DFT results

Formula & Space group & Case & Functional & Remark & Result & observed \\
\hline
MoWO6 & P4mm & - & PBE & - & unit cell dimension a 5.314 angstrom & - \\
orthorhombic NbO4V(100) & Imm2, No. 44 & film 8.0 angstroms in thickness & optB88-vdW & - & work function Φ 4.41 eV & - \\
orthorhombic HfNTi(100) & Pmn21, No. 31 & film 6.3 angstroms in thickness & PBE & - & γ_surf 2.37 J/m² & - \\
orthorhombic In2NP & Pmc21, No. 26 & - & HSE06 & doubtful: the step to a band edge, which was taken from another method's bands, may not hold here & theoretical band-gap energy 0.00 eV & - \\
cubic CuFe3 & Pm-3m, No. 221 & - & PET-OMat-S (machine-learned potential) & - & volume per atom 11.7 Å3/atom & - \\
BaCa3Ti4O12 & Im-3m & - & PBE0 & doubtful: it includes the strain energy of another functional's geometry & E_mix (ref. BaTiO3 and CaTiO3, both Pm-3m) 9.060 meV/atom & - \\
monoclinic NiPdSi2(100) & P21, No. 4 & film 13.4 angstroms in thickness & PET-OMat-S (machine-learned potential) & - & γ_surf 0.79 J/m² & - \\
orthorhombic copper aluminum selenide & Amm2, No. 38 & freestanding sheet, 1 monolayer & rev-vdW-DF2 & - & mean NN distance 2.501 angstrom; distance between the outermost atomic planes 3.182 angstrom; unit cell dimension a 3.536 angstrom & - \\
rhombohedral LuRbSe2 & R-3m, No. 166 & - & PBE & - & unit cell dimension a 4.164 angstrom; unit cell dimension c 23.93 angstrom & a = 4.129, c = 23.614 Å (153 K, diffraction) \\
hexagonal AlInO3 & P63/mmc, No. 194 & neutral indium-on-aluminum antisite defect, simulation box of 30 atoms & PBEsol & - & average outward displacement of the defect's nearest neighbors 0.191 angstrom; greatest distance moved by any host atom 0.211 angstrom & - \\
SnSSe & R3m & neutral Se-on-Sn antisite (site 2 of 2), 24-atom cell, from the pure elements & PBE & doubtful: it includes the strain energy of another functional's geometry & formation enthalpy 1.70 eV & - \\
zinc-blende indium monophosphide(110) & F-43m, No. 216 & film 4.2 angstroms in thickness & PBE & - & ionisation energy 5.40 eV & ionisation energy = 5.85 eV ((110) face, photoemission) \\
double perovskite Ba2CaMoO6(110) & - & film 8.8 angstroms in thickness & r2SCAN & - & conduction band minimum below the vacuum level 3.11 eV & - \\
monoclinic NbS4Te4W3 & Pm, No. 6 & - & r2SCAN+rVV10 & doubtful & density of states within about 0.4 eV of the Fermi energy 0.277 states/eV per atom & - \\
h-MgO & P63/mmc & (10-10) surface, 12.2 Å film & HSE06 & - & theoretical direct band gap 4.491 eV & bulk MgO (rock salt, Fm-3m): band gap = 7.83 eV \\
trigonal AlInN3Y(11-20) & P3m1, No. 156 & film 4.8 angstroms in thickness & r2SCAN0 & - & theoretical direct band gap 1.830 eV & - \\
orthorhombic AlAs4Ga3 & I222, No. 23 & neutral aluminum-on-arsenic antisite defect, +0.5% biaxial (100) strain, 32-atom supercell, elemental reference states & PBEsol & doubtful & formation enthalpy 2.52 eV & - \\
Mo2SSe3 & P3m1 & Cl substituting for S, 1 in 4 & LDA & - & theoretical largest gap near EF 0.504 eV; theoretical energy gap between occupied and unoccupied states 0.000 eV & - \\
rhombohedral GST-124 & R3m, No. 160 & - & r2SCAN+rVV10 & doubtful: it includes the strain energy of another functional's geometry & ΔHf -0.09 eV atom⁻¹ & GeSb2Te4 (layered tetradymite-like, R-3m): formation enthalpy = -79.14 kJ/mol (298 K, silver-saturated, extrapolated from 455-505 K, EMF of galvanic cells) \\
tetragonal Bi2GaIn & P-4m2, No. 115 & - & PBEsol & - & density of states within about 0.4 eV of the Fermi energy 0.344 states/eV per atom & - \\
hexagonal MoSe4W & P-6m2, No. 187 & neutral interstitial selenium, simulation box of 24 atoms & PBE+D3(BJ) & doubtful: the cells may differ in a second way, such as a distortion that only some of them made, so their differences needn't come from the stated change & greatest distance moved by any host atom 1.712 angstrom & - \\
triclinic H2MgMoO5 & P-1, No. 2 & - & PBEsol & doubtful & hole conductivity effective mass (directional harmonic mean) 5.091 m₀ & - \\
monoclinic CGe3Si3Sn & Cm, No. 8 & - & PBEsol & - & volume per atom 19.4 Å3/atom & - \\
orthorhombic Al2CoNi & Pmma, No. 51 & - & WC & - & density of states within about 0.2 eV of the Fermi energy 0.554 states/eV per atom & - \\